Formula & Space group & Theory & Volume per atom [Å³/atom] & observed \\
\hline
Cr$_{6}$CdGe & Pm$\bar{3}$ & PET-OMat-S (machine-learned potential) & 12.9 & - \\
InGaAl₂PN₃ & Pm & MACE-MPA-0 (machine-learned potential) & 15.6 & - \\
HfZrN$_{2}$O & Cm & DFT-r2SCAN & 12.0 & - \\
Na$_{2}$SrCdSb$_{2}$ & Pmc2$_{1}$ & DFT-r2SCAN & 29.6 & - \\
ordered Al$_{0.25}$Ga$_{0.75}$P & P$\bar{4}$3m & DFT-r2SCAN & 20.3 & - \\
ZrTi$_{5}$O$_{6}$ & P$\bar{6}$ & MACE-MPA-0 (machine-learned potential) & 10.8 & - \\
SnGeSi4 & Cm & DFT-PBEsol & 24.4 & - \\
MgZn$_{3}$Ge$_{2}$Si$_{2}$N$_{8}$ & P1 & DFT-PBEsol & 10.9 & - \\
Sc2O3 & R-3c & rigid-ion Morse (force field) & 11.7 & Sc2O3 (Ia-3): volume = 11.96 Å³/atom (diffraction) \\
ZrS$_{3}$ & P2$_{1}$/m & PET-MAD-S 1.6+D3(BJ) (machine-learned potential) & 20.8 & - \\
HfCl$_{4}$ & P2/c & SevenNet-l3i5+D3(BJ) (machine-learned potential) & 27.3 & volume = 27.35 Å³/atom (diffraction) \\
MgZn$_{2}$Se$_{3}$ & Imm2 & DFT-PBEsol & 23.5 & - \\
zinc-blende CdTe & - & PBEsol+D3(BJ) & 33.2 & volume = 34.01 Å³/atom (diffraction) \\
PbNbO$_{3}$ & Pm$\bar{3}$m & DFT (LDA) & 12.9 & - \\
BaCdSbF & P4/nmm & DFT-PBEsol & 24.9 & volume = 25.53 Å³/atom (200 K, diffraction) \\
Ba$_{2}$LaTaO$_{6}$ & C2/m & DFT-PBE & 16.6 & - \\
HfSnO4 & P21/m & MACE-MPA-0 (machine-learned potential) & 12.0 & - \\
TiGe$_{2}$O$_{6}$ & C2/c & PET-OMat-S (machine-learned potential) & 13.3 & - \\
ZrMoTe$_{8}$ & P422 & DFT-PBEsol & 28.5 & - \\
YGaAlN$_{3}$ & Cm & DFT-PBE & 13.1 & - \\
TaNbN & P4/nmm & DFT-PBEsol & 12.8 & - \\
ZrGeO4 & I-4m2 & MACE-MPA-0+D3(BJ) (machine-learned potential) & 12.8 & ZrGeO4 (I41/a): volume = 10.41 Å³/atom (diffraction) \\
NaY2ScS4 & C2/m & PET-MAD-S 1.6 (machine-learned potential) & 20.5 & - \\
BaSrCa$_{2}$F$_{8}$ & P2/m & DFT-PBEsol & 15.5 & - \\